{"formula": "BiSeI", "sg": "Pnma, no. 62", "case": "+0.8% uniaxial strain along [010]", "xc": "PET-OMAD-S+D3(BJ) (machine-learned potential)", "volume per atom [A^3/atom]": 29.2, "measured": "unstrained BiSeI (Pnma): volume 32.34 Å³/atom (293 K, diffraction)"}
{"formula": "ZrFe2SrO6", "sg": "R32, no. 155", "xc": "PBE", "remark": "doubtful", "CBM effective mass [m0]": 6.75}
{"formula": "ReMo2WS8", "sg": "P3m1, no. 156", "xc": "PBE+D3(BJ)", "magnetic moment [μB per atom]": 0.03}
{"formula": "HfSi3O8", "sg": "Fmm2, no. 42", "xc": "PBEsol", "CBM effective mass [m0]": 0.66}
{"formula": "IrCoSi2", "sg": "P21", "xc": "MACE-MPA-0 (machine-learned potential)", "volume per atom [A^3/atom]": 12.1}
{"formula": "TiSSe", "case": "two-dimensional crystal", "xc": "PBEsol", "average nearest-neighbour interatomic distance [Å]": 2.441, "out-of-plane distance between the outermost atoms [Å]": 2.967, "lattice parameter a [Å]": 3.413, "average Ti-site bond length (6 nearest neighbors) [Å]": 2.469}
{"formula": "NbLaSn2O6", "sg": "P4/mmm, no. 123", "xc": "MACE-MPA-0 (machine-learned potential)", "remark": "without LO-TO splitting", "ω_max(Γ) [cm⁻¹]": 774}
{"formula": "27R-SiC", "sg": "R3m", "case": "+1% biaxial strain in the (0001) plane", "xc": "LAK", "computed minimum direct energy gap [eV]": 4.076, "measured": "unstrained SiC (3C, F-43m): smallest direct gap 5.8 eV (X5v-X1c critical point transition, assigned with band calculation, reflectivity)"}
{"formula": "ordered SnGe0.5Si1.5Sb4", "sg": "Pm, no. 6", "xc": "PBEsol", "mean first-shell distance at the Sb site [Å]": 2.663}
{"formula": "AlYO3", "sg": "R-3c, no. 167", "case": "-1.2% uniaxial strain along [0001]", "xc": "PBEsol", "lowest Γ-point phonon frequency excluding acoustic modes (imaginary reported as negative) [cm⁻¹]": 50.63}
{"formula": "ordered Hf0.25Ti0.75O2", "sg": "Cm, no. 8", "case": "+2% biaxial strain in the (100) plane, other dimensions held", "xc": "PBEsol", "computed minimum direct energy gap [eV]": 2.456}
{"formula": "ordered Sn0.5Si0.5O2", "sg": "C2/m, no. 12", "xc": "MACE-MPA-0 (machine-learned potential)", "remark": "without LO-TO splitting", "ω_max(Γ) [cm⁻¹]": 1090}
{"formula": "Ag3AsO3", "sg": "R3c", "case": "+2% biaxial strain in the (0001) plane", "xc": "AM05", "harmonic mean of the directional hole effective masses [m0]": 1.170}
{"formula": "PdNi3Si4", "sg": "Pm", "xc": "PET-OMat-S (machine-learned potential)", "volume per atom [A^3/atom]": 12.9}
{"formula": "ReTlS4", "sg": "I41/amd, no. 141", "case": "at 3 GPa", "xc": "PBE", "volume per atom [A^3/atom]": 27.4}
{"formula": "zinc-blende GaN", "xc": "HSE06+D3(BJ)", "computed minimum direct energy gap [eV]": 3.048, "measured": "band gap 3.3 eV (zincblende, extrapolated to 0 K)"}
{"formula": "ordered Hf0.25Zr0.25Ti0.5O2", "sg": "Cmm2, no. 35", "case": "+1% uniaxial strain along [100]", "xc": "PET-MAD-S 1.6 (machine-learned potential)", "volume per atom [A^3/atom]": 11.6}
{"formula": "NdSmLi2", "sg": "Fm-3m, no. 225", "xc": "r2SCAN", "computed E_g [eV]": 0.00}
{"formula": "InAlGa2As2Bi2", "sg": "Pm", "xc": "LDA", "lowest Γ-point phonon frequency excluding acoustic modes (imaginary reported as negative) [cm⁻¹]": 30.87}
{"formula": "Fe2KAs2", "sg": "I4/mmm, no. 139", "case": "-3% uniaxial strain along [110]", "xc": "MACE-MPA-0 (machine-learned potential)", "strain energy [meV atom⁻¹]": 5.496, "uniaxial stress (tension positive) [GPa]": -2.962}
{"formula": "TaSbO5", "sg": "Cmcm, no. 63", "xc": "PBEsol", "computed minimum direct energy gap [eV]": 2.180}
{"formula": "Fe3CoNi2P3", "sg": "Amm2", "xc": "PET-OMat-S (machine-learned potential)", "bulk modulus B_0 [GPa]": 196}
{"formula": "ordered In0.8Al0.2As", "sg": "R3m, no. 160", "xc": "PET-MAD-S 1.6+D3(BJ) (machine-learned potential)", "volume per atom [A^3/atom]": 26.9}
{"formula": "WHfO5", "sg": "Pmn21, no. 31", "xc": "r²SCAN+rVV10", "computed E_g [eV]": 1.12}